crystal, symmetry, case, functional, result, experiment
orthorhombic Cs2YbBrCl3, "Cmmm, no. 65", -, HSE, ρ_calc 4.034 g cm⁻³; nearest-neighbor distance averaged over all atoms 2.972 Å; cell length a 7.602 Å; lattice parameter b 17.80 Å; unit-cell edge length c 7.604 Å, -
tetragonal Ag6CdGa, "P4/mmm, no. 123", -, LDA, cell volume per atom 16.4 Å³ per atom, -
tetragonal Hf2Pt2GaBi, "P-4m2, no. 115", -, vdW-DF3-opt1, computed lowest direct bandgap 0.478 eV, -
Hf2CoNiSi2Ge2, P1, P1 order with 50% unlike pairs, PET-OMat-S (machine-learned potential), bulk modulus K 140 GPa, -
tetragonal Ga3PAs2, "I-4m2, no. 119", -, PET-OMat-S (machine-learned potential), C44 51.00 GPa; Hill-averaged Poisson ratio 0.238; empirical-model Hv 6.113 GPa; polycrystalline longitudinal sound velocity 4.990 km s⁻¹; transverse acoustic velocity v_T in polycrystalline form 2.924 km s⁻¹; Debye temperature from elastic constants 340.4 K, -
monoclinic Cr3AgO8, "C2/m, no. 12", -, TASK, photon energy at which the absorption coefficient reaches 10 μm⁻¹ 1.325 eV; spectral reflectance at 589 nm 26.05 %; real refractive index (589 nm) 2.500; 589 nm extinction coefficient 1.128; real refractive index (193 nm) 1.583; 193 nm extinction coefficient 1.150, -
rhombohedral carbon, "R-3m, no. 166", uniaxial strain ε = -1% along [0001], GFN1-xTB (tight binding), strain energy 0.072 meV/atom; σ_uniaxial (tensile > 0) -0.293 GPa, -
GaAlSe2, I4/mcm, -, SCAN+rVV10, ΔH_f -0.64 eV per atom, -
orthorhombic indium sesquioxide, "Pbca, no. 61", -, r2SCAN+rVV10, computed energy band gap 1.66 eV, In2O3 (Ia-3): band gap = 2.89 eV
chalcopyrite silver gallium ditelluride, -, at 0.5 GPa, WC, computed lowest direct bandgap 0.360 eV, AgGaTe2 (I-42d) at ambient pressure: band gap = 1.32 eV
monoclinic C10F8, "P21/c, no. 14", -, r2SCAN+D3(BJ), CBM effective mass 6.96 m_e, -
Co2Ag3Ni3, Amm2, -, HSE, electronic DOS in a window of about ±0.2 eV centered on the Fermi energy 0.253 states/eV per atom; near-E_F spin polarization -17.73 %; largest local spin magnetic moment μ_spin 2.175 Bohr magnetons, -